formula & space group & system & functional & remark & result & lab value \\
\hline
elemental ruthenium (Ru) & No. 194 & Ru-site V at the energy barrier top for 1/3[1-100] shear on (0001) & DFT (r2SCAN) & not checked against measurements; the reference site may not be converged & E_seg at the site nearest the fault plane, negative for binding -0.130 eV; Δγ per 1% of sites (dilute random solution estimate) -8.4 mJ/m² & - \\
gas-phase dissociative ionization e⁻ + MeNHNH2 → CH3NHNH + H⁺ + 2 e⁻ & - & parent molecule: methylhydrazine & B2GP-PLYP-D3(BJ)//ωB97X-D3(BJ) & this method's mean absolute error is over its lab check's limit & minimum energy thermochemically required for the reaction at 0 K 16.89 eV & - \\
SiOCH, modeled as methylated amorphous SiO2 with 2.8 Si-CH3 and 1.4 OH per nm² & - & pyridine adsorbed, 1.45 nm² cell & r2SCAN+rVV10 & not checked against measurements; one patch of a glass that a learned potential made; the slab may have a lower form & molecular ΔE_ads (negative for binding) -0.84 eV & - \\
amorphous InGaZnO4 with a low mass density of 4.75 g cm⁻³ & - & Zn atom (bonded to 4 O; to 3 O without the defect; 3.82 Å from the defect) at an O vacancy (charge 0; the missing O was bonded to 3 In; nearest metals In at 1.9 Å, In at 2.1 Å, In at 2.4 Å, Ga at 3.3 Å and Ga at 3.6 Å) & LAK on r2SCAN geometries & such values missed their lab check; a learned potential made the glass & C_Q (e²qQ/h) of ⁶⁷Zn 37.7 MHz & - \\
hexagonal lanthanum sesquioxide & - & N–N complex (NO–NO), in its lowest form at each charge & DFT (r2SCAN) & the supercell may bias an open shell's anisotropy; not checked against measurements & dE_f/dε_∥ ((001) biaxial strain, tension positive, charge state +3, E_F = E_VBM) 71 meV/%; lowest slope of formation energy vs. tensile strain among defect orientations, uniaxial stress along [100], charge +3, Fermi level at the valence band maximum -23 meV/%; upper limit over orientations of the formation energy vs. tensile strain slope, uniaxial stress along [100], charge +3, Fermi energy at the valence band edge 77 meV/% & - \\
gas-phase reaction GeH3(OEt) → GeH3 + OEt & - & - & a collision-limit estimate on PBE0-D3(BJ) & not checked against measurements & log10(k∞,max/s⁻¹) at 200 °C -18.7; log10(k∞,max/s⁻¹) at 300 °C -12.1; log10(k∞,max/s⁻¹) at 400 °C -7.5 & - \\
LiMg2Tl & Fm-3m & - & DFT-PBEsol & the lattice has imaginary phonons at 295 K in one or more functionals & unit cell dimension a 6.907 angstrom & a = 6.837 Å (diffraction) \\
amorphous form of In2O3 & - & O atom (neighbours In at 2.10 Å (which has 5 O), In at 2.10 Å (5 O), In at 2.10 Å (5 O); 3.16 Å from the defect) at an O vacancy (charge +2; the missing O was bonded to 3 In; nearest metals In at 2.1 Å, In at 2.1 Å, In at 2.3 Å, In at 3.5 Å and In at 3.6 Å) & LAK on r2SCAN geometries & such values missed their lab check; a learned potential made the glass; includes a lasting rearrangement of the glass & nuclear quadrupole coupling constant C_Q of ¹⁷O 5.74 MHz; η_Q 0.27 & - \\
Dy-substituted wurtzite AlN (8.33% cation-site substitution) & - & stress-free, one quasi-random Al44Dy4N48 cell, single domain & DFT (r2SCAN) & not checked against measurements & C11 357 GPa; C12 138 GPa; C13 113 GPa; C33 332 GPa; C44 109 GPa & - \\
rutile-type TiO2 with 1 Zn on the Ti sublattice and 2 F on the O sublattice per 8-formula-unit cell & - & lowest arrangement found, stress-free, space group C2/m, the ideal rutile cell's axes a ≤ b, single domain at 0 K and fixed strain & r2SCAN+rVV10 with PBEsol's Born charges and ε∞ & this method missed its lab check; undoped rutile TiO2 comes out much too soft & avg. static dielectric constant κ 108; a-axis static dielectric constant 112; static ε_r along b 112; static relative permittivity along the c axis 98.4 & - \\
near-interface oxygen vacancy in a-SiO2/a-InGaZnO4, structural model 2 & - & 1.3 Å into the amorphous InGaZnO4 from interface 2, total charge 0, reaction: the O vacancy + H2 → 2 H on its cations & RPBE & one path at one site in one model; an end point may not be fully relaxed; more than one step, with one saddle converged; not checked against measurements & E_TS − E(site⁰) − E(H2, gas) 2.13 eV & - \\
gaseous nPr & - & name: propyl radical & B2GP-PLYP-D3(BJ)//ωB97X-D3(BJ) & the ion is at best metastable & electron affinity (adiabatic) -0.14 eV & - \\